Simulation summary

formula & symmetry & system & measured & theory & remark & result \\
\hline
Co₄B₃ & C2/c, no. 15 & - & - & DFT-PBE & - & average DOS within approximately ±0.4 eV of the Fermi level 0.915 states/eV per atom \\
Ru₂PtNiAl₄ & Pm, no. 6 & - & - & DFT-PBE & - & average volume per atom 14.5 Å³ per atom \\
ZrTi2Si2Ge & Cmmm & - & - & r2SCAN+rVV10 & - & calculated VBM–CBM gap 0.00 eV \\
ScB2As3 & P-6m2 & on the lattice of AlB2As3 & - & optB88-vdW & - & calculated VBM–CBM gap 0.00 eV \\
In₂Al₄N₃Sb₃ & P3m1, no. 156 & at 2 GPa & - & r2SCAN+rVV10 & - & a 3.190 Å; cell parameter along the c axis 24.65 Å; mass density 5.692 g/cm³; mean NN distance 2.258 Å; shortest Sb–X distance (X in the first shell) 2.801 Å; largest Sb–ligand distance in the first coordination shell 3.190 Å \\
orthorhombic molybdenum digermanide & - & +3% uniaxial strain along [001], other dimensions held & - & DFT (r2SCAN) & - & average DOS within approximately ±0.4 eV of the Fermi level 0.138 states/eV per atom; strain energy 14.77 meV/atom; uniaxial normal stress (compression negative) 9.858 GPa \\
LiNbO3-type MgTiO3 & R3c & - & MgTiO3 (R-3): Debye temperature = 687 K (from elastic constants, from the density and sound velocities measured by Liebermann) & DFT-PBEsol & - & Debye temperature (elastic) 708.6 K \\
fluorite-type nickel disilicide & - & - & - & DFT-PBEsol & - & elastic constant C44 75.86 GPa; polycrystalline Poisson's ratio ν (Hill average) 0.352; vL (polycrystal) 6.847 km/s; polycrystalline transverse sound velocity 3.275 km/s; Debye temperature (elastic) 465.8 K \\
hexagonal close-packed iridium & - & - & Ir (Fm-3m): shear modulus = 209.6 GPa (polycrystal, 293 K), Young's modulus = 528 GPa, longitudinal speed of sound = 5.32 km/s (polycrystal), transverse speed of sound = 3.29 km/s (polycrystal); Ir (fcc, Fm-3m): Poisson's ratio = 0.262 (298 K, annealed) & SevenNet-l3i5 (machine-learned potential) & - & VRH shear modulus G 111.1 GPa; E_VRH 301.2 GPa; E − E_fcc -9.67 meV/atom; polycrystalline Poisson's ratio ν (Hill average) 0.355; vL (polycrystal) 4.749 km/s; polycrystalline transverse sound velocity 2.251 km/s \\
ScCu2GaO4 & P-3m1 & - & - & DFT-PBEsol & - & K0 154 GPa \\
MgSr₂TeO₆ & P4/mmm, no. 123 & P4/mmm order with 67% unlike pairs & - & DFT-PBEsol & - & configurational energy (Fm3̄m ordering taken as zero) 130.5 meV/atom \\
NiPS3 & C2/m & - & ordered moment = 1.05 μB (monoclinic layered honeycomb, for Ni, quoted from earlier experiment) & rev-vdW-DF2 & - & maximum spin magnetic moment on a single atom 1.037 μ_B \\
RbAu₃Se₂ & P3̄m1, no. 164 & +0.75% uniaxial strain along [0001] & - & HSE06@PBE & - & calculated smallest direct gap 2.624 eV \\
MgHg₂ZnO₄ & Pmmm, no. 47 & - & - & DFT (r2SCAN) & - & largest Mg–ligand distance in the first coordination shell 2.313 Å \\
W₂MoCrN₄ & P3m1, no. 156 & +1% biaxial strain in the (10-10) plane & - & DFT-PBE & doubtful & cell parameter along the c axis 11.29 Å; mass density 11.97 g/cm³; mean NN distance 2.133 Å; shortest Cr–X distance (X in the first shell) 2.054 Å; largest Cr–ligand distance in the first coordination shell 2.166 Å; out-of-plane strain ε⊥ for the (101̄0) orientation -0.593 % \\
potassium bromide (KBr) & P6₃/mmc, no. 194 & - & KBr (Fm-3m): refractive index = 1.52 (at 10000 nm); KBr (NaCl type, Fm-3m): electronic permittivity = 2.33 & DFT-PBEsol & - & lowest Γ-point phonon frequency excluding acoustic modes (imaginary reported as negative) 41.47 cm^-1; one-third of the trace of the high-frequency dielectric tensor 2.235; direction-averaged n(0) 1.495; birefringence Δn (ne − no) 0.048 \\
Mo₂SeTe₃ & P3m1, no. 156 & +1.5% biaxial strain in the (0001) plane, other dimensions held & - & rev-vdW-DF2 & - & electron effective mass m* 0.80 m₀ \\
Zr₂TaNbN₄ & P6̄m2, no. 187 & - & - & LDA+SOC & - & calculated VBM–CBM gap 0.00 eV \\
PtSn₃P₂ & P1, no. 1 & -0.8% biaxial strain in the (001) plane & - & DFT-PBEsol & - & a 5.352 Å; lattice constant b 5.995 Å; cell parameter along the c axis 8.922 Å; mass density 7.577 g/cm³; mean NN distance 2.489 Å; shortest Sn–X distance (X in the first shell) 2.525 Å \\
γ-TiAl & P4/mmm & - & - & EAM (force field) & - & average volume per atom 17.4 Å³ per atom \\
HfSi₃C₂Ge₂ & P3m1, no. 156 & - & - & DFT (r2SCAN) & doubtful: it includes the strain energy of another functional's geometry & formation energy from the elements 0.10 eV per atom \\
rock salt scandium(III) nitride & - & +1.5% biaxial strain in the (001) plane & ScN (Fm-3m): highest zone-centre phonon = 340.7 cm⁻¹ (film, spectroscopic ellipsometry) & DFT-PBE & without LO-TO splitting & ω_max(Γ) 313 cm^-1 \\
B2 TiRu & Pm-3m & at 2.5 GPa & TiRu (B2, Pm-3m) at ambient pressure: band gap = 0 eV (a metal, no gap) & DFT-PBE & - & calculated VBM–CBM gap 0.00 eV \\
Cd₃ZnS₃Se & P3m1, no. 156 & - & - & DFT (LDA) & - & calculated VBM–CBM gap 1.24 eV \\
Cd₃Sb₂ & Pn3̄m, no. 224 & - & - & PET-OMat-S (machine-learned potential) & - & average volume per atom 32.3 Å³ per atom \\
Cs₂NaCoF₆ & Fm3̄m, no. 225 & -1.5% uniaxial strain along [111], other dimensions held & - & DFT-PBE & - & DOS spin polarization near EF -100 %; maximum spin magnetic moment on a single atom 3.008 μ_B \\
Pb2HfTiO6 & I4/m & -2.25% biaxial strain in the (001) plane, other dimensions held & - & mBJ & - & calculated VBM–CBM gap 2.88 eV \\
BaSrZr₂O₆ & Pmm2, no. 25 & -0.5% uniaxial strain along [010] & - & rigid-ion Morse (force field) & doubtful & average volume per atom 14.5 Å³ per atom \\
Fe₃TlSe₃ & P6₃/m, no. 176 & - & - & PET-OMat-S (machine-learned potential) & - & average volume per atom 21.8 Å³ per atom \\
ScGaO₃ & P6₃/mmc, no. 194 & -1.2% biaxial strain in the (11-20) plane & - & hybrid DFT (HSE06) & - & calculated VBM–CBM gap 4.82 eV \\
Al₂PAs & R3m, no. 160 & - & - & MS2 & doubtful: it includes the strain energy of another functional's geometry & formation energy from the elements -0.68 eV per atom \\
Ba₂BiTaO₆ & Pmm2, no. 25 & - & - & revPBE & doubtful & harmonic average of the effective mass of holes over crystal directions 1.104 m₀ \\